Simulation summary

Crystal, Symmetry, Case, Theory, Remark, Result, experiment
AuBe5-type GdCu₅, -, -, r²SCAN, -, average volume per atom 14 Å3/atom, GdCu5 (P6/mmm): volume 14.96 Å³/atom (diffraction)
LiMgTa₄O₁₂(110) slab, No. 47, -, r²SCAN, -, surface formation energy 1.1 J m⁻², -
SrY₂S₄, No. 227, -, r²SCAN, -, magnetic moment per atom 0.0 μB/atom, -
niobium dioxide bromide, No. 11, -, HSE06, -, calculated band-gap energy 2.7 eV, -
strontium metatantalate, No. 123, -, r²SCAN, -, density 7.35 g/cm^3; energy relative to competing phases 27 meV atom⁻¹, -
B-divanadium pentoxide, -, -, r²SCAN+rVV10, -, magnetic moment per atom 0.0 μB/atom, -
WSe₂ doped to 10^20.6 cm⁻³ with niobium and grown at 1100 °C with the anion chemical potential a fraction 0.65 of the way from the anion-poor to the anion-rich limit, -, -, HSE06 defect energies with mass action, "in holes, at the solubility limit", log10 of the doping limit in cm⁻³ 21.03, -
Ti2Rh, I4/mmm, -, r²SCAN+rVV10, -, formation enthalpy -0.7 eV/atom, -
CuScTe₂, No. 122, -, r²SCAN+D4, -, formation enthalpy -0.7 eV/atom, -
+1.5% strained Si surface made up of bridged H-Si-O-Si-H dimers, -, -, "Quantum ESPRESSO (PBE, equivalent core)", -, O 1s binding energy shift -0.86 eV; ΔEB(Si 2p) of the left atom 1.15 eV, -
YPdPb, No. 216, -, r²SCAN+rVV10, -, average volume per atom 25 Å3/atom, -
Mn₂CoGe₂, No. 187, -, r²SCAN, -, maximum local magnetic moment 3.63 Bohr magnetons; saturation magnetisation μ_0M_s 0.00 T; spin polarization ratio at the Fermi energy (absolute value) 0.0 %; energy of the lowest non-ferromagnetic order relative to the ferromagnetic state -15.5 meV per magnetic atom, -
"Si: the Si(001) surface with 2 Ge and 3 H added, structure c74e1b", -, -, our DFT code (PBEsol), -, ΔE vs. initial structure -0.67 eV, -
Eu₂O₂I, No. 139, face: (0 0 1), r²SCAN, -, area-averaged γ of the equilibrium crystal shape (ECS) 0.46 J m⁻²; flatness of the Wulff polyhedron 2.39; elongation of the equilibrium crystal habit 1; sphericity of the Wulff shape 0.79; ΔEf (5 nm particle) -2.793 eV/atom; relative area of the {001} form in the equilibrium morphology 31 %, -
VW6Mo2As, P4/nmm, -, r²SCAN, -, density 15.04 g/cm^3; energy relative to competing phases 50 meV atom⁻¹; cohesive energy Ec 6.75 eV/atom; density of states at the Fermi level 0.40 per eV per atom, -
cubic magnesium fluorozirconate, -, -, r²SCAN, -, average volume per atom 16 Å3/atom, -